DFT results

LuAl (Pm$\bar{3}$m, #221) by SCAN+rVV10 -> enthalpy of formation -0.41 eV atom⁻¹
In$_3$Cr$_2$NiO$_6$ (C2/m, #12) by r2SCAN (remark: not the ground state) -> enthalpy of formation -1.59 eV atom⁻¹
InAl$_2$Ga$_3$N$_6$ (P1, #1) by PBEsol -> enthalpy of formation -0.77 eV atom⁻¹
AuBe5-type ZrNi$_5$ by RPA@PBEsol (remark: doubtful: it includes the strain energy of another functional's geometry) -> enthalpy of formation -0.30 eV atom⁻¹ [measured: formation enthalpy -209.9 kJ/mol (powder, calorimetry)]
Ti5CrSe6 (P-31m) by PBEsol -> enthalpy of formation -1.01 eV atom⁻¹
La3Al (Pm-3m) by HSE06 (remark: doubtful: it includes the strain energy of another functional's geometry) -> enthalpy of formation -0.20 eV atom⁻¹
Zr$_3$C$_2$N (I4/mmm, #139) by r2SCAN -> enthalpy of formation -1.42 eV atom⁻¹
CdZn3Se3Te (Cm) by r2SCAN -> enthalpy of formation -0.70 eV atom⁻¹
RaMgSbH (P3m1) by PET-MAD-S 1.6 (machine-learned potential) -> enthalpy of formation -0.81 eV atom⁻¹
MgZrAuAg (F-43m) by r2SCAN -> enthalpy of formation -0.42 eV atom⁻¹
PbB2ZrS3O3 (P1) by LDA (remark: doubtful: it includes the strain energy of another functional's geometry) -> enthalpy of formation -1.79 eV atom⁻¹
CaCuAl4Ge2 (R-3m) by optB88-vdW (remark: doubtful: it includes the strain energy of another functional's geometry) -> enthalpy of formation -0.38 eV atom⁻¹